DFT results

GaAlN2 (P3m1), (11-20) surface, 9.5 Å film; PBE; electron affinity: 3.58 eV
tetragonal barium dioxide (001) surface (I4/mmm, No. 139), 3.5 Å thin film; LDA; electron affinity: 2.06 eV
SnPbSe2 (11-20) surface (R-3m, No. 166), 4.3 Å thin film; PBE; electron affinity: 3.39 eV
2H β-gallium monoselenide, nanosheet, 1-layer-thick film; PBE+D3; electron affinity: 3.58 eV [experimental value: GaSe (phase not stated): electron affinity 3.35 eV]
CdZn2SSe2 (Cm), (010) surface, 8.1 Å film; LDA; electron affinity: 4.42 eV
MgO, (10-10) film, about 12 Å thick, with Zn for the outermost Mg; WC; electron affinity: 3.43 eV
PbSrTe2 (11-20) surface (R-3m, No. 166), 9.4 Å thin film; PBEsol; electron affinity: 3.05 eV
3R-molybdenum(IV) selenide (R3m, No. 160), nanosheet, 2-layer-thick film; LDA (remark: doubtful); electron affinity: 4.25 eV
alpha-TiNI (Pmmn), sheet, 2 layers; SCAN; electron affinity: 5.40 eV
zirconium(IV) silicate (ZrSiO4) (I-4m2, No. 119), (100) slab, 3.8 Å thin film; HSE06@PBE; electron affinity: 3.06 eV
WMoO4Br4 (Pm), sheet, 1 layer; optB88-vdW; electron affinity: 6.21 eV
wurtzite InAs (P63mc), (10-10) surface, 11.3 Å film; PBE; electron affinity: 4.35 eV [experimental value: InAs (F-43m): electron affinity 4.9 eV]